First-principles data

Zn2ScMg [Fm-3m, cubic] was studied in HSEsol, where its calculated band gap equals 0.0 eV.
Within DD-r2SCANH, KInGe2O6 [C2/c] is found to have a calculated band gap of 6.0 eV.
Within hybrid DFT (HSE06), Ga7PSb6 [I-4m2, tetragonal] is found to have a calculated band gap of 0.8 eV.
Within hybrid DFT (HSE06), La2RhGe [Amm2] is found to have a calculated band gap of 0.0 eV.
Au8Ni [I4/mmm, tetragonal] was studied in r2SCAN+rVV10, where its calculated band gap equals 0.0 eV.
C40 CrSi2 [P6222, hexagonal] (uniaxially strained by -3.6% along [0001], zero transverse strain) was studied in PBE0-1/3, where its calculated band gap equals 2.7 eV. As measured, unstrained CrSi2 (C40, P6222) has a band gap of 0.35 eV (single crystal).
Within r2SCAN+D4, Au2CaTe2 [P-3m1, trigonal] (lattice parameters set to SrAu2Te2 values) is found to have a calculated band gap of 0.0 eV.
Zn3Cd2S2Se3 [Imm2, orthorhombic] (uniaxially strained by -2.25% along [010], zero transverse strain) was studied in DD-PBE0, where its calculated band gap equals 2.2 eV.
AlB2N3 [P-4m2] (+1.5% biaxial strain in the (001) plane, other dimensions held) was studied in hybrid DFT (HSE06), where its calculated band gap equals 3.6 eV.
Al3InP3As [Pmm2, orthorhombic] (lattice parameters set to GaAl3P3As values) was studied in hybrid DFT (HSE06), where its calculated band gap equals 2.0 eV.
Ba3GeO [Pm-3m, cubic] was studied in B3PW91, where its calculated band gap equals 0.0 eV. As measured, Ba3GeO (orthorhombic inverse perovskite, Pnma) has a band gap of 0.58 eV (ceramic, 300 K, diffuse reflectance).
Within optPBE-vdW, Pt2Se3Te [P3m1, trigonal] (-1% uniaxial deformation along [1-100]) is found to have a calculated band gap of 0.0 eV.